First-principles data

1. Ti₆PtTe₂ (P6̄2m): DFT (PBEsol) N(E) within ~0.2 eV of EF 0.733 states/eV per atom, arithmetic mean of the Voigt and Reuss shear moduli 57.57 GPa, VRH Young's modulus 151.4 GPa, elastic stiffness coefficient c11 220.0 GPa, elastic stiffness coefficient c12 113.6 GPa, elastic stiffness coefficient c13 93.69 GPa
2. Hf₄CN₂ (I4/mmm): hybrid DFT (HSE06) V/N 13.6 Å3/atom
3. Mg₂AuGaS₄ (I4̄2m): DFT (r2SCAN) D_calc 4.210 g/cm3, mean NN distance 2.354 Å, unit-cell edge length a 5.689 Å, lattice parameter c 10.81 Å, average Au-site bond length (4 nearest neighbors) 2.538 Å
4. Heusler Co₂MnGa (Fm3̄m), -0.8% uniaxial strain along [110]: LDA+SOC calculated energy gap 0.00 eV [experimental value: unstrained Co2MnGa (Fm-3m): band gap = 0 eV (a metal, no gap)]
5. ordered LiGaSe₀.₅Te₁.₅ (C2): DFT (r2SCAN) orientationally averaged effective hole mass (harmonic average) 0.399 mₑ, arithmetic mean of the Voigt and Reuss shear moduli 15.77 GPa, VRH Young's modulus 40.61 GPa, polycrystalline Poisson's ratio ν (Hill average) 0.288, longitudinal wave velocity of the polycrystalline aggregate 3.422 km/s
6. Ca₃Hg₂P₄ (C2/m): DFT (r2SCAN) lowest zone-centre optic mode frequency (negative when imaginary) 51.27 1/cm
7. Na₃MnH₆ (R3̄), -3.6% biaxial strain in the (11-20) plane, other dimensions held: DFT (PBEsol) (remark: without LO-TO splitting) highest phonon wavenumber at q = 0 (without LO–TO splitting) 1882 1/cm
8. TaAu₃ (P6₃/mmc): PET-OMat-S (machine-learned potential) V/N 17.9 Å3/atom